Task: estimate the MACE-MPA-0 (machine-learned potential) result for tetragonal VHfO4 (P-4m2).
Answer: volume 10.5 Å³/atom

Task: estimate the PBEsol result for MgSiNSb (P3m1).
Answer: volume 19.6 Å³/atom

Task: estimate the MACE-MPA-0 (machine-learned potential) result for trigonal Nb2HfN3 (P-3m1).
Answer: volume 11.2 Å³/atom

Task: estimate the PET-MAD-S 1.6+D3(BJ) (machine-learned potential) result for Sn4ZrS2Se8 (P-3m1) (at 6 GPa).
Answer: volume 22.4 Å³/atom

Q: What does LDA give for Ni7Si4 (P-6m2) (+0.5% biaxial strain in the (0001) plane)?
A: The volume is 10.9 Å³/atom.

Task: estimate the PBE+U result for NaLi2NiF6 (P21/c).
Answer: volume 11.2 Å³/atom

Task: estimate the PBE result for hexagonal Zr3C2 (P6_3/mmc).
Answer: volume 15.9 Å³/atom

Task: estimate the PBEsol result for δ′-dititanium nitride (biaxially strained by +3% in the (001) plane).
Answer: volume 12.8 Å³/atom
In experiments on unstrained Ti2N (I41/amd), the volume is 12.58 Å³/atom (diffraction).

Task: estimate the PBEsol result for tetragonal In4S (P-42_1c).
Answer: volume 24.4 Å³/atom

Task: estimate the PBE result for Ba2SI2 (Ibam) (+1.5% uniaxial strain along [010]).
Answer: volume 46.2 Å³/atom

Q: What does MACE-MPA-0 (machine-learned potential) give for orthorhombic STO (Amm2) (biaxially strained by +1% in the (010) plane)?
A: The volume is 12.6 Å³/atom.
Experiment gives unstrained SrTiO3 (Pm-3m) a volume of 11.85 Å³/atom (diffraction).

Q: What does PET-OMAD-S+D3(BJ) (machine-learned potential) give for cubic silver(I) oxide (biaxially strained by -1.6% in the (001) plane)?
A: The volume is 16.9 Å³/atom.
When unstrained Ag2O (Pn-3m) is measured, the volume is 17.50 Å³/atom (diffraction).